Computed values

Bi2Sb (space group C2/m), -1% uniaxial strain along [001] / MACE-MPA-0 (machine-learned potential) / cell volume per atom: 36 Å³ per atom
C₂MoSi (space group P6₃mc), biaxial ε_∥ = +2%, (0001) plane / PW91 / cell volume per atom: 12 Å³ per atom
Ga₄STe₃ (space group P3m1), biaxial ε_∥ = -2%, (0001) plane / PBE+D3(BJ) / cell volume per atom: 27 Å³ per atom
AuCuSnBi (space group P3m1) / PET-OMat-S (machine-learned potential) / cell volume per atom: 23 Å³ per atom
2H-AgNiO2 (space group P63/mmc) / MACE-MPA-0 (machine-learned potential) / cell volume per atom: 12 Å³ per atom; vs measured: AgNiO2 (R-3m): volume 11.45 Å³/atom (diffraction)
GaGeHSr (space group P3m1), biaxial ε_∥ = +1%, (10-10) plane / GGA-PBE / cell volume per atom: 20 Å³ per atom
BPt₃Y (space group Pm-3m) / GGA-PBE / cell volume per atom: 16 Å³ per atom
cubic Br₃CsGe (space group Pm-3m) / r²SCAN / cell volume per atom: 34 Å³ per atom
Al₄PSb₃ (space group P-43m) / optB88-vdW / cell volume per atom: 28 Å³ per atom
F₃MgNa (space group Pnma) / GGA-PBEsol / cell volume per atom: 11 Å³ per atom; vs measured: volume 11.15 Å³/atom (50 K, diffraction)
B₂NP (space group R3m) / revPBE / cell volume per atom: 9 Å³ per atom
CoGa₂La₂Mn (space group P4/nmm) / GGA-PBE / cell volume per atom: 22 Å³ per atom